DFT results

NiAgRu2 (P4/mmm, no. 123) by PET-OMat-S (machine-learned potential) → average volume per atom 14 A^3/atom
cubic BaSnO3 (Pm-3m) by r²SCAN+D3(BJ) → average volume per atom 14 A^3/atom [measured: volume = 13.87 Å³/atom (diffraction)]
Sn3STe2 (P-3m1, no. 164) by DFT (PBE) → average volume per atom 30 A^3/atom
AlB2-type titanium diboride, at 5 GPa by DFT (LDA) → average volume per atom 8 A^3/atom [measured: TiB2 (P6/mmm) at ambient pressure: volume = 8.55 Å³/atom (diffraction)]
gallium(III) selenide (R-3c, no. 167) by DFT (PBE) → average volume per atom 22 A^3/atom [measured: Ga2Se3 (Cc): volume = 24.56 Å³/atom (diffraction)]
rock-salt PbTe (Fm-3m) by DFT (r2SCAN) → average volume per atom 35 A^3/atom [measured: volume = 33.60 Å³/atom (diffraction)]
WMoGe4 (P4/mmm) by DFT (r2SCAN) → average volume per atom 15 A^3/atom
Nb2AlC MAX phase by DFT (PBEsol) → average volume per atom 14 A^3/atom
γ-titanium aluminide (P4/mmm, no. 123), +1% uniaxial strain along [110] by DFT (LDA) → average volume per atom 15 A^3/atom
rhodium dioxide (P42/mnm, no. 136), -1.5% biaxial strain in the (110) plane by DFT (PBEsol) → average volume per atom 10 A^3/atom
NiCuSn (P3m1) by DFT (LDA) → average volume per atom 15 A^3/atom
Hf2TiN3 (P-3m1, no. 164) by DFT (r2SCAN) → average volume per atom 11 A^3/atom
Ba2Cl3F (Pn-3m, no. 224) by DFT (PBEsol) → average volume per atom 29 A^3/atom
wurtzite zinc oxide (P63mc, no. 186), -0.5% biaxial strain in the (0001) plane by PET-MAD-S 1.6 (machine-learned potential) → average volume per atom 12 A^3/atom [measured: unstrained ZnO (P63mc): volume = 11.80 Å³/atom (diffraction)]
rock salt scandium arsenide by MACE-MPA-0 (machine-learned potential) → average volume per atom 21 A^3/atom [measured: volume = 20.39 Å³/atom (diffraction)]
rock salt cesium fluoride, at 3 GPa by DFT (PBE) → average volume per atom 26 A^3/atom [measured: CsF (Fm-3m) at ambient pressure: volume = 27.11 Å³/atom (diffraction)]